| crystal | space group | case | functional | remark | result | experimental value |
|---|---|---|---|---|---|---|
| Sc2Ge | P4/nmm | - | DFT (PBEsol) | - | bulk modulus 83 GPa | - |
| Al3As2Bi | Imm2 | - | r2SCAN meta-GGA | - | formation energy -0.38 eV per atom | - |
| CaNiSn2Ge | I4mm | - | r2SCAN meta-GGA | - | phonon-limited basal-plane resistivity at 300 K 24.90 μΩ-cm; phonon-limited electrical resistivity ρc at 300 K 26.46 μΩ-cm; electron-phonon coupling strength λ 0.340; electronic MFP λe (T = 300 K) 9.332 nm | - |
| Ca4Si2SeS7 | Pm | - | r2SCAN meta-GGA | - | formation energy -1.71 eV per atom | - |
| MgZn2Se3 | Cmc2_1 | - | optB88-vdW | doubtful: it includes the strain energy of another functional's geometry | formation energy -0.92 eV per atom | - |
| NaAlSe2O8 | C2/m | - | r2SCAN meta-GGA | - | mean bond length between the Na site and its 2 nearest neighbours 2.429 angstrom | - |
| HgIn4As4Te | R3m | - | DFT (PBEsol) | - | lowest optical phonon frequency at Γ (imaginary shown as negative) 19.21 cm^-1 | - |
| CaAl2O4 | P21/m | +1.2% uniaxial strain along [100] | r2SCAN meta-GGA | - | unit cell dimension a 5.626 angstrom; unit-cell edge length b 3.748 angstrom; lattice constant c 7.054 angstrom; D_calc 3.602 g/cc; mean NN distance 1.953 angstrom; shortest O–neighbor distance in the first coordination shell 1.885 angstrom | CaAl2O4 (P21/m): a = 5.556, b = 3.763, c = 7.056 Å (on the paper's own axes); unstrained CaAl2O4 (P21/c): density 2.98 g/cm³ (printed as relative density) |